Simulation summary

Q: What does hybrid DFT (HSE06) give for Cd$_{4}$MgZnSe$_{4}$Te$_{2}$ in Pmm2 (at 3 GPa)?
A: The calculated E$_{g}$ (direct) is 1.710 eV.

Task: estimate the PBEsol0 result for MgZn$_{3}$S$_{3}$Te in P3m1 (+4.5% shear strain between [0001] and [1-100]).
Answer: calculated E$_{g}$ (direct) 1.910 eV

In experiments on unstrained K2Ti4O9 (C2/m), the band gap is 3.54 eV (optical absorption edge).
Q: What does DFT-PBEsol give for K$_{2}$Ti$_{4}$O$_{9}$ in C2/m (+2.4% uniaxial strain along [010])?
A: The calculated E$_{g}$ (direct) is 3.174 eV.

Q: What does vdW-DF2 give for MgY$_{2}$O$_{4}$ in Cmce?
A: The calculated E$_{g}$ (direct) is 3.944 eV.

Task: estimate the rev-vdW-DF2 result for AlGaS2Te in Pmm2 (+4.5% shear strain between [100] and [001]).
Answer: calculated E$_{g}$ (direct) 2.264 eV

Task: estimate the hybrid DFT (HSE06) result for Cu$_{4}$CdHgSn$_{2}$Se$_{4}$Te$_{4}$ in Amm2.
Answer: calculated E$_{g}$ (direct) 0.298 eV

Task: estimate the SG4 result for La2NOCl in P3m1.
Answer: calculated E$_{g}$ (direct) 2.456 eV

Experimentally, BaF2 (Fm-3m) at ambient pressure has a smallest direct gap of 11.0 eV (far-UV reflectance).
Task: estimate the DFT (LDA) result for hexagonal BaF$_{2}$ (at 8 GPa).
Answer: calculated E$_{g}$ (direct) 5.796 eV

Q: What does DSH give for K4WO5 in I4?
A: The calculated E$_{g}$ (direct) is 6.993 eV.

Task: estimate the hybrid DFT (HSE06) result for Cd2SnSSe2 in P-3m1 (remark: doubtful).
Answer: calculated E$_{g}$ (direct) 1.228 eV

Q: What does DFT-PBEsol give for Zn$_{2}$BiSbO$_{6}$ in R-3?
A: The calculated E$_{g}$ (direct) is 2.283 eV.

Q: What does hybrid DFT (HSE06) give for HfZrTi2O8 in Cm?
A: The calculated E$_{g}$ (direct) is 4.544 eV.